First-principles data

Ta2NbW3 (space group Cmmm) by GGA-PBEsol -> polycrystalline P-wave velocity 4.697 km/s, S-wave velocity of the polycrystalline material 2.256 km/s, Θ<sub>D</sub> (elastic) 296.8 K
β-gallium(III) oxide by r²SCAN -> cell volume per atom 10.6 Å^3/atom [observed: volume = 10.44 Å³/atom (273 K, diffraction)]